DFT (PBE) run on L12 ScIr₃ finished: formation energy = -0.6 eV per atom
r2SCAN+rVV10 run on Na₈SnO₆ (R3̄, no. 148) finished: computed band gap = 2.6 eV
VASP (PBE, rigid bands) run on H|Ge1Si1|Cl at +2.5% strain with 5×10¹² electrons per cm² finished: Stark shift of the gap = 2 meV
DFT (r2SCAN) run on Rb₂BaHgF₆ (P2₁/c, no. 14) finished: formation energy = -2.9 eV per atom
DFT (PBE) run on CsBa₃Si₄(0 0 1) surface (P2₁/m, no. 11) finished: work function = 1.5 eV
DFT (r2SCAN) run on CsCl-type LuPd (Pm3̄m, no. 221) finished: magnetic moment = 0.0 μB per atom
hybrid DFT (HSE06) run on Ruddlesden–Popper KLaTiO₄ finished: computed band gap = 4.1 eV; vs experiment: band gap = 4.09 eV (powder)
VASP (mBJ) run on layer of Ga₃InAs₄ 1 micrometers thick with 3 × 10¹⁶ dopants per cubic centimeter finished: breakdown voltage = 28.5 V, log10 of the tunnelling current at breakdown = -7.76 A/cm², electrons' ionisation threshold = 2.89 eV, electrons' drift velocity at breakdown = 0.446 10⁷ cm/s, field at which holes ionise 10⁴ times per cm = 0.338 MV/cm
DFT (r2SCAN) run on B2 LuMg (Pm-3m) finished: magnetic moment = 0.0 μB per atom
PET-MAD, by classical dynamics run on RbPbBiF₆ (P6̄, no. 174), element: F, temperature: 800, vacancies: 0 (remark: from simulated cells that differ widely) finished: log10 of F's tracer diffusion coefficient (or its upper limit) at 800 K in the perfect crystal, in dynamics under a universal potential = -5.23 cm²/s, log10 of F's ionic conductivity (or its upper limit) at 800 K in the perfect crystal, in dynamics under a universal potential = -0.19 S/cm
VASP (PBEsol) run on zinc-doped AlSb containing 4 mol% GaSb, with a dopant concentration of 10^18.5 cm⁻³, after growth in 10^−3 bar of hydrogen at 530 °C and anion share 0.5 followed by annealing at 350 °C finished: log10 of the holes per cm³ = 18.50, acceptor level = 0.0295 eV, log10 of the compensating charge per cm³ = 12.62, supersaturation = -0.550 eV
Our DFT code (LDA) run on HfN/HfO₂/SiO₂ (t_HfO₂ = 1.8 nm, t_SiO₂ = 0.7 nm, O plane with 1 N, contact plane with 2 Sc) finished: threshold voltage = -0.183 V, log10 of the gate leakage = -1.85 A/cm², channel charge = 14.3 10¹²/cm², effective work function = 4.02 eV, work of separation = 5.99 J/m²